compound; space group; case; experiment; method; remark; result
Ni3ZnAl2; P4/mmm; -; -; r²SCAN; -; "rigidity modulus 66 GPa; modulus of elasticity in tension 177 GPa"
BaTeO3; R-3; -; -; HSE; -; net spin moment 0.0 μB per atom
marcasite-type RuTe2; Pnnm; temperature: 900, bands: hse06, carriers: electrons, doping: 19; -; AMSET without the carriers' screening of phonons (r2SCAN's bands fitted to HSE06's, with spin-orbit coupling); -; "n-type carrier mobility at 900 K computed with AMSET 17 cm2/V·s; second-best-axis μn at 900 K computed with AMSET 18 cm2/V·s; Fröhlich scattering fraction for electrons in the impurity-free crystal at 900 K 82 %; polar optical phonon scattering rate of electrons in the pure crystal at 900 K 90.1 per ps; electron mobility at n = 10¹⁹ cm⁻³ and 900 K (AMSET) 16 cm2/V·s; AMSET n-type conductivity at 900 K for n = 10¹⁹ cm⁻³ 25 S/cm"
SbP; Pnma; -; -; r2SCAN+rVV10; -; "rigidity modulus 23 GPa; modulus of elasticity in tension 56 GPa"
AgIn5S8; F-43m; (100)-oriented surface, alternative slab cut; -; r2SCAN+rVV10; -; E_surf 0.6 J/m²
Hg3IrO6; R-3; -; -; r²SCAN; -; incompressibility 56 GPa
BeV4Se8; F-43m; temperature: 300; -; r²SCAN; -; "four-phonon scattering rate of heat-carrying phonons normalized to their total rate at 300 K (Boltzmann equation, r2SCAN functional) 2.2 %; Λ at κ_cum/κL = 0.5 (r2SCAN phonon BTE, 300 K) 159.0 nm"
YBO3; R-3c; -; -; r²SCAN; -; formation energy per atom -3.3 eV/atom
alpha-MgAgSb; -; temperature: 300; thermal conductivity 0.85 W/(m K) (300 K, less the electrons' part, fit to measured lattice thermal conductivity); Boltzmann equation in the hybrid HSE06; k-mesh untested; "average lattice thermal conductivity at 300 K from the Boltzmann transport equation (HSE06) 0.53 W/(m·K); lowest principal lattice thermal conductivity (LTC) at 300 K from an HSE06 phonon BTE calculation 0.53 W/(m·K); ratio of maximum to minimum directional lattice thermal conductivity at 300 K from the Boltzmann transport equation with HSE06 1.01"
Cs5V2Se6; C2/m; -; -; GGA-PBEsol; -; "density 3.87 g cm⁻³; formation energy ΔEcp relative to the most competing phases 25 meV per atom"
HgZnBe2Te4; I-4; (100) surface; -; r2SCAN+rVV10; -; E_surf 0.6 J/m²
CsBe2SbF8; P-3; -; -; rev-vdW-DF2; -; "density 3.53 g cm⁻³; formation energy ΔEcp relative to the most competing phases 63 meV per atom"
wurtzite BN; -; (11-20)-oriented surface; -; r2SCAN+rVV10; -; E_surf 2.7 J/m²
BiCuO2; P21/m; -; -; r²SCAN; -; mean atomic volume 16 Å³ per atom
Ti2NbO; Cmmm; -; -; r2SCAN+rVV10; -; "density 6.24 g cm⁻³; formation energy ΔEcp relative to the most competing phases 63 meV per atom; atomisation energy per atom 6.33 eV/atom; Fermi-level density of states 0.45 per eV per atom"
Cu2BeSiSe4; I-4; -; -; r²SCAN; -; computed Eg (direct) 1.58 eV
TiRuGe; P-62m; -; -; r²SCAN; -; mean atomic volume 15 Å³ per atom
Sc3Bi2Se; Fddd; -; -; anisotropic Eliashberg theory in r2SCAN; -; anisotropic Migdal–Eliashberg critical temperature Tc calculated with r²SCAN 0.0 K
MgTi2N3; Immm; -; -; GGA-PBEsol; -; "density 4.76 g cm⁻³; formation energy ΔEcp relative to the most competing phases 5 meV per atom; Fermi-level density of states 0.26 per eV per atom"
Ca4Ta2O9; P-3c1; -; -; r²SCAN; -; formation energy per atom -3.3 eV/atom
Cu3PSe3S; Cm; -; -; HSE; -; mean atomic volume 20 Å³ per atom
Li2GeSe3; Pmmn; -; -; r²SCAN; -; mean atomic volume 25 Å³ per atom
Zn3Si2P4Te; C2; -; -; r2SCANh; -; net spin moment 0.0 μB per atom
YAuO2; R-3m; -; -; r²SCAN; -; formation energy per atom -2.4 eV/atom
D019 WIr3; -; -; -; r²SCAN; -; incompressibility 382 GPa
TiFeCoAl; F-43m; temperature: 300, bands: hse06, carriers: electrons, doping: 19; -; strained cells' levels (r2SCAN, without spin-orbit coupling); -; conduction-band deformation potential 1.5 eV
Be2TaBO6; Ibam; -; -; r²SCAN; -; "density 5.41 g cm⁻³; formation energy ΔEcp relative to the most competing phases 130 meV per atom; atomisation energy per atom 6.70 eV/atom"
Bi2O3; Pbcn; -; Bi2O3 (P-421c): volume 16.91 Å³/atom (diffraction); r2SCANh; -; mean atomic volume 18 Å³ per atom
Ac3Co2NbO9; P21/c; -; -; r2SCAN+U; -; formation energy per atom -3.0 eV/atom
BaCuInS3; Cmcm; -; -; vdW-DF3-opt2; -; formation energy per atom -1.1 eV/atom
Ta9C5; R-3m; -; -; GGA-PBEsol; -; net spin moment 0.0 μB per atom
Sc2SnS5; Imm2; -; -; r²SCAN; -; formation energy per atom -1.5 eV/atom